Simulation summary

Q: What does r2SCAN+D4 give for CaMg2Sb2 (P-3m1)?
A: The C13 is 22.30 GPa, the C33 is 76.60 GPa, the C44 is 31.68 GPa, the ν (Hill average) is 0.223, the longitudinal sound speed in the polycrystalline material is 4.655 km/s and the aggregate shear-wave velocity VS is 2.780 km/s.
Measurements on CaMg2Sb2 (P-3m1) find a longitudinal speed of sound of 4.33 km/s (polycrystal) and a transverse speed of sound of 2.716 km/s (polycrystal).

Q: What does AM05 give for hcp ruthenium (P63/mmc)?
A: The C13 is 190.8 GPa, the C33 is 732.0 GPa, the C44 is 213.5 GPa, the ν (Hill average) is 0.238, the longitudinal sound speed in the polycrystalline material is 7.179 km/s and the aggregate shear-wave velocity VS is 4.212 km/s.
When Ru (P63/mmc) is measured, the C13 is 168 GPa, the C33 is 624 GPa (hcp, 300 K), the C44 is 180.6 GPa (hcp), the Poisson's ratio is 0.25 (hcp), the longitudinal speed of sound is 6.534 km/s (298 K) and the transverse speed of sound is 3740 m/s (hcp).

Task: estimate the DFT-PBE result for Zn2CdS3 (P3m1).
Answer: C13 38.66 GPa, C33 119.7 GPa, C44 22.11 GPa, ν (Hill average) 0.317, longitudinal sound speed in the polycrystalline material 4.765 km/s and aggregate shear-wave velocity VS 2.465 km/s

Q: What does DFT (LDA) give for Al3As2Sb (I-4m2)?
A: The C13 is 49.64 GPa, the C33 is 100.8 GPa, the C44 is 48.77 GPa, the ν (Hill average) is 0.260, the Vickers hardness predicted by an empirical model is 5.806 GPa and the longitudinal sound speed in the polycrystalline material is 5.428 km/s.

Task: estimate the DFT-PBE result for HfSiC2 (P3m1).
Answer: C13 97.69 GPa, C33 360.9 GPa, C44 15.69 GPa and ν (Hill average) 0.361

Task: estimate the PBE+D3(BJ) result for ordered AlSe0.75S0.25 (P3m1).
Answer: C13 9.64 GPa, C33 37.37 GPa, C44 8.56 GPa and ν (Hill average) 0.252

Q: What does DFT-PBEsol give for Na3Cl2Br (P-6m2)?
A: The C13 is 11.73 GPa, the C33 is 55.42 GPa and the C44 is 7.42 GPa.

Q: What does vdW-DF-C09 give for AuNiBi2 (P-3m1)?
A: The C13 is 72.74 GPa, the C33 is 138.3 GPa, the C44 is 38.27 GPa, the ν (Hill average) is 0.368, the longitudinal sound speed in the polycrystalline material is 3.224 km/s and the aggregate shear-wave velocity VS is 1.472 km/s.

Q: What does DFT-PBEsol give for TiSiC2 (P63mc)?
A: The C13 is 128.9 GPa, the C33 is 246.0 GPa, the C44 is 53.94 GPa, the ν (Hill average) is 0.320, the longitudinal sound speed in the polycrystalline material is 8.953 km/s and the aggregate shear-wave velocity VS is 4.603 km/s.

Q: What does DFT-PBE give for ZnPtGe2 (P-3m1)?
A: The C13 is 50.71 GPa, the C33 is 174.1 GPa, the C44 is 26.28 GPa, the ν (Hill average) is 0.356, the longitudinal sound speed in the polycrystalline material is 3.602 km/s and the aggregate shear-wave velocity VS is 1.703 km/s.

Q: What does DFT-r2SCAN give for CuPbPF (P4/mmm)?
A: The C13 is 34.45 GPa, the C33 is 319.1 GPa, the C44 is 19.20 GPa, the ν (Hill average) is 0.294, the longitudinal sound speed in the polycrystalline material is 3.943 km/s and the aggregate shear-wave velocity VS is 2.131 km/s.

Q: What does DFT-PBE give for W2SiC (P4/mmm) (on the lattice of Ta2SiC)?
A: The C13 is 96.11 GPa, the C33 is 358.0 GPa, the C44 is 34.44 GPa, the ν (Hill average) is 0.350, the longitudinal sound speed in the polycrystalline material is 4.659 km/s and the aggregate shear-wave velocity VS is 2.236 km/s.

Q: What does DFT-PBEsol give for AgO (silver(II) oxide) (P42/mmc)?
A: The C13 is 120.1 GPa, the C33 is 225.5 GPa, the C44 is 5.12 GPa, the ν (Hill average) is 0.459, the longitudinal sound speed in the polycrystalline material is 4.347 km/s and the aggregate shear-wave velocity VS is 1.204 km/s.

Task: estimate the DFT-PBEsol result for TiAlC2 (P4/mmm).
Answer: C13 129.1 GPa, C33 387.1 GPa, C44 85.69 GPa, ν (Hill average) 0.283, longitudinal sound speed in the polycrystalline material 9.518 km/s and aggregate shear-wave velocity VS 5.238 km/s

Q: What does r2SCAN+D3(BJ) give for GaScYN3 (P3m1)?
A: The C13 is 100.0 GPa, the C33 is 403.7 GPa, the C44 is 89.98 GPa, the ν (Hill average) is 0.310, the longitudinal sound speed in the polycrystalline material is 7.385 km/s and the aggregate shear-wave velocity VS is 3.876 km/s.

Task: estimate the DFT-PBEsol result for Be3Cd3S5Se (P3m1).
Answer: C13 47.85 GPa, C33 160.5 GPa, C44 22.79 GPa, ν (Hill average) 0.326, longitudinal sound speed in the polycrystalline material 4.987 km/s and aggregate shear-wave velocity VS 2.533 km/s

Task: estimate the DFT-r2SCAN result for NbHfC2 (P4/mmm).
Answer: C13 130.4 GPa, C33 590.2 GPa, C44 187.8 GPa, ν (Hill average) 0.209, longitudinal sound speed in the polycrystalline material 7.329 km/s and aggregate shear-wave velocity VS 4.446 km/s

Q: What does DFT-PBEsol give for Zn2Mg5O7 (R-3m)?
A: The C13 is 85.13 GPa, the C33 is 334.6 GPa, the C44 is 85.44 GPa, the ν (Hill average) is 0.249, the longitudinal sound speed in the polycrystalline material is 8.134 km/s and the aggregate shear-wave velocity VS is 4.700 km/s.

Q: What does DFT-PBEsol give for InAg3 (P-6m2)?
A: The C13 is 72.22 GPa, the C33 is 163.5 GPa, the C44 is 32.20 GPa, the ν (Hill average) is 0.368, the longitudinal sound speed in the polycrystalline material is 3.664 km/s and the aggregate shear-wave velocity VS is 1.673 km/s.

Q: What does DFT-PBE give for Ba4KP3O (I4/mcm)?
A: The C13 is 17.72 GPa, the C33 is 64.60 GPa, the C44 is 17.30 GPa, the ν (Hill average) is 0.250, the longitudinal sound speed in the polycrystalline material is 3.570 km/s and the aggregate shear-wave velocity VS is 2.060 km/s.

Task: estimate the DFT-PBEsol result for LiAgIn2Te4 (I-4).
Answer: C13 28.58 GPa, C33 44.90 GPa and C44 16.56 GPa

Q: What does DFT (LDA) give for Cs3IBr2 (P-6m2)?
A: The C13 is 13.20 GPa, the C33 is 29.63 GPa, the C44 is 11.38 GPa, the ν (Hill average) is 0.357, the longitudinal sound speed in the polycrystalline material is 2.326 km/s and the aggregate shear-wave velocity VS is 1.097 km/s.

Task: estimate the DFT-PBEsol result for In2AgLiSe4 (I-4).
Answer: C13 36.34 GPa, C33 53.41 GPa and C44 19.70 GPa

Q: What does DFT-PBE give for ZrPbO2Se (P4/mmm)?
A: The C13 is 26.39 GPa, the C33 is 132.2 GPa, the C44 is 21.33 GPa, the ν (Hill average) is 0.284, the longitudinal sound speed in the polycrystalline material is 4.864 km/s and the aggregate shear-wave velocity VS is 2.670 km/s.